Calculated properties

trigonal AlNbHfC (space group P3m1) was studied in SCAN (remark: doubtful: it includes the strain energy of another functional's geometry), where its energy relative to the ordered P-3m1 structure equals -8.855 meV/atom.
Within PBE+D3(BJ), cubic AlInSb2 (space group F-43m) is found to have a formation energy of -0.06 eV/atom.
Within PBEsol, rhombohedral InLiCs2Cl6 (space group R-3m) is found to have a crystallographic density Dx of 3.653 g/cm³, a mean nearest-neighbour distance of 2.741 Å, a lattice parameter along the a axis of 7.246 Å, a lattice constant c of 36.01 Å and a mean In-site bond distance (CN = 6) of 2.516 Å. Experiment gives InLiCs2Cl6 (R-3m) a = 7.318, c = 36.24 Å (diffraction).
Within PET-OMAD-S (machine-learned potential), orthorhombic WSnO5 (space group Pmc21) (remark: without LO-TO splitting) is found to have a maximum zone-center phonon frequency (no LO-TO splitting) of 1012 cm⁻¹.
Ti2GaSi (space group P63/mmc) was studied in r2SCAN, where its density of electronic states g(E) within roughly 0.2 eV on either side of the Fermi level equals 0.533 states/eV per atom.
Within PBEsol, B32 lithium aluminide (-2% biaxial strain in the (111) plane) is found to have a V/N of 15.2 A^3/atom.
Within PBEsol, monoclinic Cu7InO4 (space group C2/m) (remark: doubtful) is found to have a transverse elastic wave velocity in the polycrystal of 1.069 km s⁻¹.
tetragonal SnGe3 (space group P-4m2) (+1% biaxial strain in the (100) plane) was studied in PET-OMAD-S (machine-learned potential) (remark: without LO-TO splitting), where its maximum zone-center phonon frequency (no LO-TO splitting) equals 253 cm⁻¹.
Within LDA, cubic lanthanum cobalt manganite (space group Fm-3m) is found to have a formation energy of -2.79 eV/atom.
A 2D form of tungsten sulfoselenide (+2.25% uniaxial strain along a shortest lattice vector, other dimensions held) was studied in PBE, where its mean nearest-neighbour distance equals 2.463 Å, its z_max − z_min of the atomic positions equals 3.442 Å, its shortest W nearest-neighbour distance equals 2.414 Å and its distance from tungsten to the furthest atom in its first coordination sphere equals 2.576 Å.
Within HSE06@PBE, tetragonal K5PH2 (space group P4/mmm) is found to have a calculated smallest direct gap of 1.230 eV.
Within LDA, TaNbSeSTe2 (space group P3m1) (at 4 GPa) is found to have a density of electronic states g(E) within roughly 0.4 eV on either side of the Fermi level of 0.767 states/eV per atom.
orthorhombic Bi2La (space group Cmce) was studied in MACE-MPA-0 (machine-learned potential), where its V/N equals 33.6 A^3/atom.
Within SevenNet-l3i5 (machine-learned potential), monoclinic SnSi4C2Ge3 (space group Cm) is found to have a formation energy of 0.18 eV/atom.
Within PBE, tetragonal niobium phosphide (space group I41md) is found to have a V/N of 16.0 A^3/atom.
Within PET-OMAD-S (machine-learned potential), tetragonal Ti3ZrO8 (space group P-4m2) is found to have a V/N of 12.0 A^3/atom.
hexagonal AgMgB2 (space group P-6m2) (at 6 GPa) was studied in PBE, where its density of electronic states g(E) within roughly 0.2 eV on either side of the Fermi level equals 0.287 states/eV per atom and its mean carrier speed at the Fermi energy equals 7.756 10⁵ m/s.
Within PBE, BaNiSnTe4 (space group I-4) (+1.5% biaxial strain in the (001) plane, other dimensions held) is found to have a mean nearest-neighbour distance of 2.768 Å, a shortest Ni nearest-neighbour distance of 2.576 Å and a distance from nickel to the furthest atom in its first coordination sphere of 2.722 Å.
tetragonal NbZrPb2O6 (space group P4mm) was studied in PBEsol, where its crystallographic density Dx equals 8.313 g/cm³, its mean nearest-neighbour distance equals 2.115 Å, its lattice parameter along the a axis equals 5.812 Å, its lattice constant c equals 4.107 Å and its mean Nb-site bond distance (CN = 5) equals 1.998 Å.
Within PBEsol, trigonal Cu3Se2Te (space group P3m1) (+1% biaxial strain in the (0001) plane) is found to have a lattice parameter along the a axis of 4.000 Å, a lattice constant c of 17.80 Å, a crystallographic density Dx of 6.411 g/cm³, a mean nearest-neighbour distance of 2.433 Å, a shortest Te nearest-neighbour distance of 2.507 Å and a distance from tellurium to the furthest atom in its first coordination sphere of 2.644 Å.
hexagonal Ge3Si (space group P-6m2) (+1% uniaxial strain along [0001]) was studied in LDA (remark: doubtful: the gap is so narrow that the bands may be crossed or inverted), where its calculated band gap equals 0.13 eV.
Within SevenNet-l3i5 (machine-learned potential), tetragonal Ti2PbSrO6 (space group I-42m) is found to have a V/N of 12.4 A^3/atom.
Within GLLB-SC, monoclinic SnGeSi10 (space group Cm) (-2% biaxial strain in the (100) plane) is found to have a hole eff. mass (directional harmonic avg.) of 0.226 m0.
tetragonal CuCa2SbO4 (space group P4/mmm) (at 5 GPa) was studied in PBE, where its density of electronic states g(E) within roughly 0.2 eV on either side of the Fermi level equals 0.209 states/eV per atom.
Within rev-vdW-DF2, WMoS4 (space group Pm) (+2.25% biaxial strain in the (001) plane) is found to have a hole eff. mass (directional harmonic avg.) of 0.635 m0, an elastic strain energy of 15.46 meV/atom and a mean biaxial stress (tension positive) of 5.917 GPa.
Within PBE, rutile germanium dioxide (+1.5% biaxial strain in the (001) plane) (remark: doubtful) is found to have a one-third of the trace of the high-frequency dielectric tensor of 4.628 and an orientationally averaged refractive index in the long-wavelength limit of 2.151. As measured, unstrained GeO2 (P42/mnm) has an electronic permittivity of 4.4 (along c). As measured, unstrained GeO2 (tetragonal, rutile, P42/mnm) has a refractive index of 2.05.
Within LDA, TaHfSe4 (space group P2/m) is found to have a density of electronic states g(E) within roughly 0.2 eV on either side of the Fermi level of 0.371 states/eV per atom.
Within PBEsol, rhombohedral Mg6SSe5 (space group R3) is found to have a formation energy of -1.25 eV/atom.
Within PET-OMat-S (machine-learned potential), In5P3As2 (space group R3m) (+1.2% biaxial strain in the (0001) plane) is found to have an elastic strain energy of 2.781 meV/atom and a mean biaxial stress (tension positive) of 1.336 GPa.
HfZrC2 (space group R-3m) was studied in PW91, where its V/N equals 12.9 A^3/atom.
Within r2SCAN+D3(BJ), monoclinic Nb2W2Se7Te (space group Pm) is found to have a density of electronic states g(E) within roughly 0.4 eV on either side of the Fermi level of 0.414 states/eV per atom.
Within PBE, antifluorite magnesium germanide (space group Fm-3m) is found to have a lowest zone-centre optic mode frequency (negative when imaginary) of 209.0 cm⁻¹.